First-principles data

Task: estimate the DFT (LDA) result for hexagonal MnSb in P6_3/mmc (at 7.5 GPa) (remark: doubtful).
Answer: net magnetic moment μ 1.0 μB/atom
Experimentally, MnSb (P63/mmc) at ambient pressure has a net moment of 1.8 μB/atom.

Task: estimate the GFN1-xTB (tight binding) result for 2H-AlP.
Answer: shear modulus (VRH average) 37.06 GPa, E_VRH 94.31 GPa, elastic stiffness constant C11 123.2 GPa, elastic stiffness constant C12 48.67 GPa, elastic stiffness constant C13 34.30 GPa and elastic stiffness constant C33 141.1 GPa

Task: estimate the PET-OMAD-S (machine-learned potential) result for monoclinic Sn3Si2GeO12 in P2.
Answer: average volume per atom 14 A^3/atom

Q: What does DFT (LDA) give for ScInO3 in R-3?
A: The shear modulus (VRH average) is 76.04 GPa, the E_VRH is 201.4 GPa, the elastic stiffness constant C11 is 322.0 GPa, the elastic stiffness constant C12 is 171.4 GPa and the elastic stiffness constant C13 is 128.7 GPa.

Task: estimate the RPBE result for trigonal Zr3Si5C8 in P3m1.
Answer: calculated band gap 0.9 eV

Q: What does DFT (r2SCAN) give for a freestanding sheet of SnSSe (remark: doubtful)?
A: The electron affinity χ is 5.0 eV.

Task: estimate the SevenNet-l3i5 (machine-learned potential) result for tetragonal MoCo2Al in P4/mmm (remark: doubtful: the cell is unstable against strain in DFT).
Answer: bulk modulus K 235 GPa

Q: What does DFT (PBE) give for orthorhombic CdIn2Se4 in Aem2?
A: The average volume per atom is 30 A^3/atom.

Q: What does DFT (PBE) give for FeCd15Al4 in R3?
A: The net magnetic moment μ is 0.1 μB/atom.

Q: What does DFT (PBEsol) give for monoclinic FeZn13 in C2/m?
A: The average DOS within approximately ±0.4 eV of the Fermi level is 0.282 states/eV per atom.

Q: What does GFN1-xTB (tight binding) give for trigonal SiGe in P3m1 (+2% biaxial strain in the (10-10) plane)?
A: The average volume per atom is 24 A^3/atom.

Task: estimate the PBE+D3(BJ) result for CdHgZnS3 in P3m1 (-2% biaxial strain in the (0001) plane).
Answer: average volume per atom 23 A^3/atom

Task: estimate the GW (G0W0@PBE) result for BePdF6 in R-3 (-3.6% biaxial strain in the (0001) plane).
Answer: calculated lowest direct bandgap 3.857 eV

Q: What does rev-vdW-DF2 give for trigonal PtReSe4 in P3m1 (at 1.5 GPa)?
A: The lattice parameter a is 3.602 Å, the c is 11.14 Å, the mass per unit volume is 9.250 g cm⁻³, the mean nearest-neighbour (NN) spacing is 2.525 Å, the smallest first-neighbour distance of rhenium is 2.547 Å and the first-shell Re bond distance (max.) is 2.549 Å.

Q: What does PET-OMAD-S+D3(BJ) (machine-learned potential) give for orthorhombic Cd5Hg2SeTe6 in Imm2 (+3% biaxial strain in the (001) plane)?
A: The energy difference ΔE with respect to the unstrained lattice is 5.414 meV per atom and the ⟨σ_∥⟩ (tension positive) is 0.892 GPa.

Task: estimate the HSE06@PBE result for orthorhombic Cs2AuInCl6 in Pmn2_1 (at 4 GPa).
Answer: calculated band gap 2.2 eV

Q: What does AM05 give for trigonal CuZn5O6 in P3m1 (remark: doubtful)?
A: The average DOS within approximately ±0.4 eV of the Fermi level is 0.252 states/eV per atom, the spin polarization near E_F is -26.94 % and the highest spin moment of any atom is 0.276 μ_B.

Q: What does WC give for NbP in I41md (-3% uniaxial strain along [110], other dimensions held)?
A: The energy difference ΔE with respect to the unstrained lattice is 21.43 meV per atom and the σ (uniaxial, tension positive) is -15.11 GPa.

Q: What does r2SCAN+rVV10 give for tetragonal BaZn4Si3 in P4/mmm?
A: The ΔH_f is -0.2 eV per atom.

Q: What does DFT (PBEsol) give for Si2CO6 in C222 (at 5 GPa) (remark: doubtful)?
A: The directionally averaged hole effective mass (harmonic mean) is 2.250 mₑ.

Q: What does DFT (PBE) give for rhombohedral LiNbS3 in R3c (+1% biaxial strain in the (0001) plane)?
A: The ε_zz (z normal to the (0001) plane) is -0.755 %.

Q: What does DFT (PBE) give for tetragonal Fe3Co3Ga2C in P4mm (at 3 GPa)?
A: The net magnetic moment μ is 0.8 μB/atom.

Q: What does SevenNet-0 (machine-learned potential) give for Li2TaNbP2Cl2 in P-6m2?
A: The average volume per atom is 16 A^3/atom.

Task: estimate the DFT (PBEsol) result for orthorhombic Si3C2Ge in Cmc2_1 (at 4 GPa).
Answer: first-shell C bond distance (max.) 1.931 Å and relative volume change -2.796 %

Q: What does MACE-MPA-0 (machine-learned potential) give for tetragonal CaTiO2S in P4/mmm?
A: The shear modulus (VRH average) is 71.94 GPa, the E_VRH is 181.0 GPa, the elastic stiffness constant C11 is 297.3 GPa, the elastic stiffness constant C12 is 115.2 GPa, the elastic stiffness constant C13 is 44.71 GPa and the elastic stiffness constant C33 is 179.4 GPa.

Task: estimate the LAK result for EuGaAl3 in I-4m2 (+2% biaxial strain in the (001) plane).
Answer: net magnetic moment μ 1.4 μB/atom

Task: estimate the MACE-MPA-0 (machine-learned potential) result for orthorhombic PdNiGeSi in Pmc2_1.
Answer: average volume per atom 14 A^3/atom

Q: What does DFT (r2SCAN) give for orthorhombic RuFe5Pt2 in Cmmm?
A: The average DOS within approximately ±0.2 eV of the Fermi level is 0.968 states/eV per atom, the spin polarization near E_F is -46.70 % and the highest spin moment of any atom is 3.089 μ_B.

Task: estimate the DFT (r2SCAN) result for trigonal CaMg2Bi2 in P-3m1 (remark: doubtful).
Answer: electron effective mass m* 0.30 mₑ

Q: What does DFT (PBEsol) give for wurtzite MgO (+0.8% uniaxial strain along [0001])?
A: The energy difference ΔE with respect to the unstrained lattice is 0.132 meV per atom and the σ (uniaxial, tension positive) is 0.401 GPa.

Q: What does DFT (PBEsol) give for orthorhombic PtNiGe2 in Pmc2_1?
A: The lattice parameter a is 3.559 Å, the b-axis length is 5.974 Å, the c is 5.511 Å, the mass per unit volume is 11.31 g cm⁻³, the mean nearest-neighbour (NN) spacing is 2.396 Å and the smallest first-neighbour distance of germanium is 2.378 Å.

Q: What does DFT (LDA) give for orthorhombic InGa2N3 in Cmc2_1?
A: The directionally averaged hole effective mass (harmonic mean) is 0.307 mₑ.